First-principles data

When rocksalt InN is calculated with GGA-PBEsol, the mean atomic volume is 13 Å³ per atom. In the lab, InN (P63mc) shows a volume of 15.39 Å³/atom (diffraction).
We ran GGA-PBEsol on ordered Sn0.25Ge0.125Si0.625 (#8) (+1.6% uniaxial strain along [001]) and found that its mean atomic volume is 24 Å³ per atom.
When Sr2FePtO6 (#123) is calculated with PET-OMat-S (machine-learned potential), the mean atomic volume is 13 Å³ per atom.
When Ir4CoCu4Al7 (#35) (-2.25% biaxial strain in the (100) plane) is calculated with r²SCAN (remark: doubtful), the mean atomic volume is 13 Å³ per atom.
When TiMoCu (#216) is calculated with EAM (force field), the mean atomic volume is 19 Å³ per atom.
When Ga3AlPAs3 (Amm2) is calculated with GGA-PBE, the mean atomic volume is 23 Å³ per atom.
When GeY2Sb2Te7 (P3m1) (+3% biaxial strain in the (0001) plane) is calculated with LDA, the mean atomic volume is 32 Å³ per atom.
When B2NP (#160) (+1% biaxial strain in the (0001) plane) is calculated with GFN1-xTB (tight binding), the mean atomic volume is 9 Å³ per atom.
We ran GGA-PBEsol on MgHgSe2 (Pm) (-0.5% biaxial strain in the (001) plane) and found that its mean atomic volume is 27 Å³ per atom.
We ran CHGNet 0.3.0 (machine-learned potential) on Cs2SiF6 (#225) (at 2.5 GPa) and found that its mean atomic volume is 18 Å³ per atom. Experiment gives Cs2SiF6 (Fm-3m) at ambient pressure a volume of 19.52 Å³/atom (diffraction).
We ran MACE-MPA-0 (machine-learned potential) on AlNO4 (#82) and found that its mean atomic volume is 11 Å³ per atom.
We ran GGA-PBEsol on In2CuSn (C2/m) and found that its mean atomic volume is 22 Å³ per atom.
We ran revPBE on CoPt2Si6 (#139) and found that its mean atomic volume is 15 Å³ per atom.
We ran r2SCAN+D3(BJ) on CuPt-ordered In0.5Al0.5P and found that its mean atomic volume is 23 Å³ per atom.
We ran CHGNet 0.3.0 (machine-learned potential) on HfMn6Sn6 (#191) and found that its mean atomic volume is 17 Å³ per atom.
When Ta2NbCN2 (Cm) is calculated with PET-OMat-S (machine-learned potential), the mean atomic volume is 12 Å³ per atom.
We ran LDA on MnPtSe2 (P-3m1) and found that its mean atomic volume is 17 Å³ per atom.
When Sr7CaTi8O24 (Pm-3m) (+1% biaxial strain in the (111) plane) is calculated with rigid-ion Morse (force field), the mean atomic volume is 12 Å³ per atom.
When VTaSi2 (#47) (at 20 GPa) is calculated with PET-OMAD-S (machine-learned potential), the mean atomic volume is 13 Å³ per atom.
We ran PBE+D3(BJ) on chalcopyrite CuGaSe2 (I-42d) and found that its mean atomic volume is 22 Å³ per atom. Experimentally, it has a volume of 21.76 Å³/atom (293 K, diffraction).
We ran r2SCAN+rVV10 on VS2 (P-3m1) and found that its mean atomic volume is 17 Å³ per atom.
We ran r²SCAN on Au3NbSe4 (#215) and found that its mean atomic volume is 28 Å³ per atom.
We ran SCAN on CoNiB (#69) (remark: doubtful) and found that its mean atomic volume is 9 Å³ per atom.
When AuSb2 (#205) is calculated with r²SCAN, the mean atomic volume is 25 Å³ per atom. In experiments on it, the volume is 24.60 Å³/atom (diffraction).
When ScGaO3 (#194) (-2.4% biaxial strain in the (11-20) plane) is calculated with r²SCAN, the mean atomic volume is 11 Å³ per atom.
We ran LDA on HgZnNCl (P3m1) and found that its mean atomic volume is 19 Å³ per atom.
We ran SevenNet-l3i5 (machine-learned potential) on Cs3ZnCl5 (#140) (+1.5% uniaxial strain along [100]) and found that its mean atomic volume is 37 Å³ per atom. In experiments on unstrained Cs3ZnCl5 (I4/mcm), the volume is 34.39 Å³/atom (292 K, diffraction).
When HfNb2Si6 (#21) is calculated with r²SCAN, the mean atomic volume is 15 Å³ per atom.
When AlB3N3P (#156) is calculated with PBE+D3(BJ), the mean atomic volume is 13 Å³ per atom.
We ran MACE-MPA-0 (machine-learned potential) on HfSi3O8 (C2/m) and found that its mean atomic volume is 9 Å³ per atom.
We ran PBE+D3(BJ) on Ga4Te3Se (P-3m1) (P-3m1 order with 0% unlike pairs) and found that its mean atomic volume is 29 Å³ per atom.
We ran GGA-PBE on TaWMoN3 (R3) and found that its mean atomic volume is 10 Å³ per atom.